Calculated properties

Q: What does HSE06 give for ordered PbTe0.5Se0.5 (R-3m)?
A: The computed smallest direct band-gap energy Eg,dir is 0.94 eV.
Experiment gives PbTe0.5Se0.5 (alloy, Fm-3m) a band gap of 0.3 eV (300 K, optical gap).

Q: What does HSE06 give for Sr6Y2Al4O15 (C2)?
A: The computed smallest direct band-gap energy Eg,dir is 5.80 eV.

Q: What does HSE06 give for monazite-type PbSeO4?
A: The computed smallest direct band-gap energy Eg,dir is 5.09 eV.
In the lab, it shows a band gap of 4.3 eV (powder, diffuse reflectance).

Task: estimate the HSE06+D3 result for Sc2CI2 (R-3m).
Answer: computed smallest direct band-gap energy Eg,dir 1.84 eV, computed fundamental gap including spin–orbit effects 0.18 eV, crystallographic density Dx 5.42 g/cm³ and E_compound − E_competing phases -2 meV per atom

Q: What does HSE06 give for MgCd2ZnO4 (Imma)?
A: The computed smallest direct band-gap energy Eg,dir is 1.94 eV, the computed fundamental gap including spin–orbit effects is 1.93 eV, the crystallographic density Dx is 6.98 g/cm³ and the E_compound − E_competing phases is 85 meV per atom.

Task: estimate the r2SCAN result for Sr5W3O14 (Aea2).
Answer: computed smallest direct band-gap energy Eg,dir 3.06 eV

Task: estimate the HSE06 result for CoGa2S4 (I-4).
Answer: computed smallest direct band-gap energy Eg,dir 3.25 eV

Task: estimate the HSE06 result for Ge2N3H (Cmc21).
Answer: computed smallest direct band-gap energy Eg,dir 4.75 eV and computed fundamental gap including spin–orbit effects 4.55 eV

Q: What does HSE06 give for In2Ti6Si2O(PO4)12 (R-3)?
A: The computed smallest direct band-gap energy Eg,dir is 4.49 eV.

Q: What does HSE06 give for ordered Mg0.25Zn0.75Te (P-43m)?
A: The computed smallest direct band-gap energy Eg,dir is 2.31 eV.
In the lab, Mg0.25Zn0.75Te (alloy, F-43m) shows a band gap of 2.4 eV (UV-vis-NIR transmittance).

Task: estimate the HSE06 result for MgO2 (Pa-3).
Answer: computed smallest direct band-gap energy Eg,dir 6.48 eV
Experiment gives MgO2 (Pa-3) an optical gap of 4.41 eV (nanostructure, UV-Vis absorption).

Q: What does HSE06 give for Er2Si2O7 (C2/m) (remark: 4f levels left out)?
A: The computed smallest direct band-gap energy Eg,dir is 6.59 eV and the computed fundamental gap including spin–orbit effects is 6.59 eV.